Calculations on MnFe5Al6 [P4/mmm] (+2.25% shear strain between [110] and [001]) with PBEsol+DMFT yield a largest long-lived d-shell local moment in the paramagnetic state of 2.106 Bohr magnetons and a maximum equal-time d-shell moment of 2.639 Bohr magnetons.
Calculations on ordered In0.25Al0.75P [Amm2] (-2% biaxial strain in the (100) plane) with GFN1-xTB (tight binding) yield a strain energy Es of 7.286 meV/atom and an average in-plane stress (tensile positive) of -2.598 GPa.
Calculations on ScY6GaN8 [P3m1] with LDA yield a directional harmonic mean hole mass ⟨1/mh*⟩⁻¹ of 0.315 m_e.
Calculations on MgIn2Te4 [Ama2] with sX-LDA yield a calculated direct gap Eg,dir of 0.910 eV.
Calculations on NiAg3O6 [Cmmm] (on the lattice of NiCu3O6) with HSE06 yield an average DOS within approximately ±0.2 eV of the Fermi level of 0.487 states/eV per atom.
Calculations on Mg2GaVO6 [R3] with LDA+U yield a directional harmonic mean hole mass ⟨1/mh*⟩⁻¹ of 1.262 m_e.
Calculations on Si2CN4 [Aea2] (-1% uniaxial strain along [010]) with PBEsol yield a directional harmonic mean hole mass ⟨1/mh*⟩⁻¹ of 1.832 m_e, a strain energy Es of 1.386 meV/atom and a σ (uniaxial, tension positive) of -3.289 GPa.
Experimentally, unstrained C2H18CdN2O12S2 (P-1) has a volume of 9.09 Å³/atom (293 K, diffraction). Calculations on C2H18CdN2O12S2 [P-1] (+0.8% biaxial strain in the (001) plane) with r²SCAN+D3(BJ) yield a V/N of 8.9 Å³ per atom.
With r2SCAN, we obtain for W3CrB4 [Imm2] a unit-cell parameter a of 3.077 Å, a lattice constant b of 3.090 Å, a c of 16.64 Å, a crystallographic density Dx of 13.58 g/cm^3, an average nearest-neighbor distance ⟨dNN⟩ of 2.065 Å and a min. W–1NN distance of 2.282 Å.
Calculations on RhBiSe [P213] (at 3 GPa) with HSEsol yield a calculated direct gap Eg,dir of 1.030 eV.
With HSE12s, we obtain for Pt5NiAs [P4/mmm] an average DOS within approximately ±0.4 eV of the Fermi level of 0.350 states/eV per atom and a maximum spin magnetic moment on a single atom of 1.810 Bohr magnetons.
With PBEsol, we obtain for Ti2VMo2 [R-3m] (at 2 GPa) a V/N of 14.8 Å³ per atom.
With HSE06, we obtain for Sr2PtCu [P63/mmc] an average DOS within approximately ±0.2 eV of the Fermi level of 0.646 states/eV per atom.
Calculations on Sn2S3Se [P-1] with r²SCAN+D3(BJ) yield a calculated bandgap of 1.12 eV.
With r2SCAN, we obtain for MgGeF6 [P-31c] a crystallographic density Dx of 3.892 g/cm^3, an average nearest-neighbor distance ⟨dNN⟩ of 1.829 Å, a unit-cell parameter a of 4.816 Å, a c of 8.960 Å and a mean distance between the germanium site and the 6 closest atoms of 1.806 Å.
Calculations on NdNiAl2 [Cmcm] (-2% uniaxial strain along [001]) with PBEsol yield a magnetic moment per atom of 0.89 μB/atom.
Calculations on Sb2AsTe [P2/m] (P2/m order with 67% unlike pairs) with r2SCAN (remark: doubtful) yield an average DOS within approximately ±0.4 eV of the Fermi level of 0.539 states/eV per atom and an energy per atom referenced to the R-3m atomic arrangement of 58.95 meV/atom.
Calculations on Y2ZnMnO6 [C2/m] (spins alternating (110) planes) with PBEsol yield a calculated bandgap of 1.81 eV.
Calculations on Co2PdNi3 [P2/m] with EAM (force field) yield a V/N of 11.8 Å³ per atom.
With MACE-MPA-0+D3(BJ) (machine-learned potential), we obtain for C4H20B4Br2N2O6 [P-1] (at 3 GPa) a V/N of 8.7 Å³ per atom.
Calculations on VO2 [I41/amd] with PBEsol yield an average DOS within approximately ±0.2 eV of the Fermi level of 0.634 states/eV per atom, a spin polarization near the Fermi level of 95.46 %, a maximum spin magnetic moment on a single atom of 1.034 Bohr magnetons and a relative energy (fluorite-type polymorph taken as zero) of -236.4 meV/atom.
Calculations on AgZn2AlTe4 [I-42m] with HSE06 yield a formation energy of -0.55 eV atom⁻¹.
With SevenNet-l3i5 (machine-learned potential), we obtain for Ca2SnSe4 [Cmmm] a V/N of 29.2 Å³ per atom.
Calculations on Sc3Y2Ga2N7 [R3m] (on the lattice of Sc3In2Ga2N7) with HSE06 yield a calculated direct gap Eg,dir of 1.996 eV.